| Formula | Space group | System | Method | Remark | Result | experiment |
|---|---|---|---|---|---|---|
| C7Cl5N | Pc | - | HISS | doubtful | mh* (harmonic average over directions) 3.115 m_e | - |
| Mn5Te4 | I4/m | spins alternating (001) planes | r²SCAN | - | magnetization M 0.00 μB/atom | - |
| beta-Zr | - | - | r²SCAN | - | mean atomic volume 23.0 Å³/atom | volume 23.72 Å³/atom (diffraction) |
| intermetallic TaW6Co | P4/mmm | on the lattice of TaW6Mo | BLYP | - | magnetization M 0.21 μB/atom | - |
| Co2C | Pnnm | -2.25% uniaxial strain along [100] | PBEsol | - | mean atomic volume 8.7 Å³/atom | unstrained Co2C (Pnnm): volume 9.38 Å³/atom (diffraction) |
| B2 CoFe | - | +4.5% biaxial strain in the (110) plane | r²SCAN | - | magnetization M 2.44 μB/atom | unstrained CoFe (CuZn type, Pm-3m): saturation moment per atom 2.35 μB (0 K, ordered state) |
| Si | Ia-3 | - | HSE06 | - | theoretical Eg 0.00 eV | band gap 0.03 eV (BC8, direct) |
| intermetallic Ni5In2 | Cccm | +3% biaxial strain in the (001) plane | r²SCAN | - | density of states within about 0.4 eV of the Fermi energy 1.016 states/eV per atom; strain energy 18.47 meV atom⁻¹; average in-plane normal stress (+ tensile, − compressive) 7.015 GPa | - |
| Pd6Mg2B | Fm-3m | - | mBEEF | - | formation enthalpy -0.68 eV atom⁻¹ | - |
| ZrCoAs | P4/nmm | - | HISS | - | theoretical Eg 0.00 eV | - |
| cesium tantalum bromide CsTaBr6 | C2/m | - | HSE06 | - | volumetric mass density 3.932 g/cm3; avg. NN distance rNN 2.678 Å; lattice parameter a 11.23 Å; cell parameter along the b axis 8.105 Å; c lattice constant 9.086 Å; lattice angle β of the conventional cell 125.9 ° | - |
| intermetallic Cd6Zn | R-3 | - | HSE12s | doubtful | density of states within about 0.2 eV of the Fermi energy 0.414 states/eV per atom | - |
| La4SbAs2Te | P2/m | - | TM | - | mean atomic volume 31.2 Å³/atom | - |
| NiAu2In2 | P-3m1 | - | r²SCAN | - | volumetric mass density 11.69 g/cm3; avg. NN distance rNN 2.725 Å; lattice parameter a 4.419 Å; c lattice constant 5.730 Å; ⟨dNN⟩ (Ni site, 6-fold coordination) 2.720 Å | - |
| Na2Li2MgZnTe4 | Cm | +1.2% uniaxial strain along [010] | PBEsol | - | mh* (harmonic average over directions) 0.506 m_e; strain energy 0.490 meV atom⁻¹; uniaxial tensile stress (negative in compression) 0.491 GPa | - |
| hafnium telluride HfTe | P-6m2 | - | r²SCAN | - | lattice parameter a 3.750 Å; c lattice constant 3.850 Å; volumetric mass density 10.84 g/cm3; avg. NN distance rNN 2.897 Å | - |
| Pd3TeSSe4 | P3m1 | +1.5% biaxial strain in the (0001) plane, other dimensions held | rev-vdW-DF2 | - | density of states within about 0.2 eV of the Fermi energy 0.454 states/eV per atom; strain energy 5.140 meV atom⁻¹; average in-plane normal stress (+ tensile, − compressive) 2.658 GPa | - |
| rubidium potassium copper carbide RbKCu2C4 | P-4m2 | at 4 GPa | LDA | - | theoretical direct gap Eg,dir 1.563 eV | - |
| magnesium cobalt aluminum silicide Mg4Co8Al3Si | Pm-3m | - | r²SCAN | - | volumetric mass density 5.925 g/cm3; avg. NN distance rNN 2.462 Å; lattice parameter a 5.748 Å; ⟨dNN⟩ (Co site, 14-fold coordination) 2.654 Å | - |
| CO2 | P42/mnm | at 1.5 GPa | SevenNet-0+D3(BJ) (machine-learned potential) | doubtful: it relaxed to a cell whose proportions differ from the given one's by over 8% | minimum optical phonon frequency ω_min at the Γ point (imaginary modes negative) 101.1 1/cm | - |
| C7H6ClNO2 | P-1 | at 6 GPa | HSE06+D3 | - | mean atomic volume 8.4 Å³/atom | C7H6ClNO2 (P-1) at ambient pressure: volume 10.99 Å³/atom (293 K, diffraction) |
| Ba2SnAl | R3m | - | PET-OMat-S (machine-learned potential) | - | mean atomic volume 44.4 Å³/atom | - |
| intermetallic Mn2Fe4CoNi5 | Pmm2 | - | MEAM (force field) | - | minimum optical phonon frequency ω_min at the Γ point (imaginary modes negative) -32.24 1/cm | - |
| ordered AlAs0.8P0.2 | I-4 | - | RPA@r2SCAN | - | formation enthalpy -0.69 eV atom⁻¹ | - |